Computed values

Formula & Space group & Case & Method & Theoretical direct gap E$_{g}$,dir [eV] & experimental value \\
\hline
beta-cesium chloride & - & (001) facet, 10.3-Å-thick slab & HSE06@PBE & 5.949 & bulk CsCl (CsCl type, Pm-3m): band gap = 8.3 eV (mostly low-temperature values) \\
ordered Sn$_{0.5}$Si$_{0.5}$O$_{2}$ & P$\bar{4}$2$_{1}$m & (100) facet, 6.8-Å-thick slab & PBE0@PBE & 4.713 & - \\
ScY$_{2}$AlO$_{6}$ & P$\bar{6}$m2 & (11$\bar{2}$0) facet, 7.1-Å-thick slab & r2SCAN+D3(BJ) & 3.713 & - \\
Ge₃SSeTe & P3m1 & (112̄0) facet, 9.9 Å thick & LDA & 0.581 & - \\
SiO2 & I41/amd & (100) surface, 7.0 Å film & HSE06@PBE & 6.566 & bulk SiO2 (P42/mnm): optical gap = 8.75 eV (single crystal, 290 K, optical absorption threshold) \\
Mg2Hg2S3Se & R3m & (11-20) surface, 8.4 Å film & PBE & 1.603 & - \\
HfSnO$_{4}$ & P$\bar{4}$2$_{1}$m & (100) facet, 4.8-Å-thick slab & HSE06@PBE & 3.890 & - \\
ordered Hf$_{0.5}$Zr$_{0.5}$S$_{2}$ & C2/m & two-dimensional structure, 1-layer slab & HSE06@PBE & 2.095 & - \\
aluminum antimonide & F$\bar{4}$3m & (110) facet, 13.1-Å-thick slab & RPBE+D3 & 1.292 & bulk AlSb (F-43m): smallest direct gap = 2.22 eV (300 K) \\
Ga2AlSb3 & Imm2 & (100) surface, 6.6 Å film & HSE06@PBE & 1.082 & - \\
scandium aluminate & R3c & (11$\bar{2}$0) facet, 7.5-Å-thick slab & PBE & 3.817 & - \\
ordered Hf$_{0.5}$Zr$_{0.5}$O$_{2}$ & I4$_{1}$/a & (110) facet, 3.6-Å-thick slab & PBE & 3.815 & - \\
w-boron nitride & P6$_{3}$mc & (11$\bar{2}$0) facet, 7.6-Å-thick slab & PBE & 4.253 & BN (hexagonal layered, P63/mmc): smallest direct gap = 6.36 eV (film, 300 K, photocurrent excitation spectroscopy) \\
magnesium oxide & Fm$\bar{3}$m & (001) facet, 6.3-Å-thick slab & WC & 3.585 & bulk MgO (rock salt, Fm-3m): band gap = 7.7 eV \\
ordered AlP$_{0.5}$Sb$_{0.5}$ & R3m & (11$\bar{2}$0) facet, 8.2-Å-thick slab & HSE06 & 1.842 & - \\
BiSbSeTe$_{2}$ & R3m & two-dimensional structure, 1-layer slab & PBE+D3(BJ) & 1.067 & - \\